Calculated properties

NSY2 (P6_3/mmc) by r²SCAN → electron-phonon resistivity at 300 K 39.9 μΩ·cm
SnSi7 (P-4m2), -1.2% biaxial strain in the (001) plane by r²SCAN (remark: without LO-TO splitting) → maximum zone-center phonon frequency (no LO-TO splitting) 503 cm^-1
CoH6Y (R-3m) by GGA-PBEsol → C13 45.72 GPa, C33 144.1 GPa, C44 47.92 GPa, Poisson's ratio νH in the Hill approximation 0.232, longitudinal wave speed cL in a polycrystal 6.051 km s⁻¹, transverse elastic wave velocity in the polycrystal 3.572 km s⁻¹
aluminium arsenate (P3_121), under biaxial strain of -0.75% in the (0001) plane by GGA-PBEsol (remark: without LO-TO splitting) → maximum zone-center phonon frequency (no LO-TO splitting) 992 cm^-1
Ba2Ga3Si (P6/mmm), -2% biaxial strain in the (11-20) plane by rSCAN → calculated band gap 0.00 eV
Sb2S2Se (R-3m), -0.75% biaxial strain in the (0001) plane by r²SCAN+rVV10 → average of the two in-plane principal stresses (tension taken as positive) -0.838 GPa
MnFe5P (P4/mmm) by PET-OMat-S (machine-learned potential) → formation energy from the elements -0.08 eV/atom
AlNb2Sb3 (P-4m2) by HSE (remark: doubtful: it includes the strain energy of another functional's geometry) → formation energy from the elements -0.41 eV/atom
LiNbO3-type magnesium metasilicate by GGA-PBEsol → C13 117.3 GPa, C33 383.1 GPa, C44 141.8 GPa, Poisson's ratio νH in the Hill approximation 0.236, longitudinal wave speed cL in a polycrystal 10.45 km s⁻¹, transverse elastic wave velocity in the polycrystal 6.143 km s⁻¹ [expt.: MgSiO3 (Pbca): Poisson's ratio = 0.215 (295 K, Voigt-Reuss-Hill average of measured elastic constants); MgSiO3 (perovskite, Pnma): longitudinal speed of sound = 10.7 km/s (300 K), transverse speed of sound = 6.49 km/s (298 K, ultrasonic)]
O8PbRb2Se2 (R-3m), same cell size and shape as K2PbSe2O8 by r²SCAN → mean NN distance 1.869 Å, mean distance between the rubidium site and the 10 closest atoms 2.910 Å
AsGaPt2Zr2 (I-42d) by GGA-PBEsol (remark: doubtful) → average high-frequency dielectric constant 18.64, lattice thermal conductivity (κxx + κyy + κzz)/3 at 300 K 11.06 W/(m·K), 300 K lattice thermal conductivity (LTC) transverse to the c axis 11.21 W/(m·K), phonon thermal conductivity along the c-axis at 300 K 10.78 W/(m·K), κl,avg (300 K, no isotope scattering) 11.22 W/(m·K), isotropically averaged refractive index n(λ → ∞) 4.317
Al3As3In2P2 (R3m) by AM05 → calculated band gap 0.81 eV
InNiRhSc (F-43m) by PET-OMat-S (machine-learned potential) → GH 24.92 GPa, Young's modulus (Voigt–Reuss–Hill average) 70.32 GPa, C11 136.1 GPa, C12 128.9 GPa, C44 66.85 GPa, Poisson's ratio νH in the Hill approximation 0.411
Ca2HfZrP4 (P2/m) by MS-PBEl → V/N 21.5 Å³ per atom
Al3Rh2Ta (P4mm) by r²SCAN → 300 K lattice-scattering resistivity in the basal plane 46.27 μΩ·cm, phonon-induced electrical resistivity in the c direction at 300 K 47.31 μΩ·cm, λe-ph 0.346, average distance an electron travels between collisions at 300 K 9.462 nm
AlAuTa2 (P4/mmm) by rVV10 → calculated band gap 0.00 eV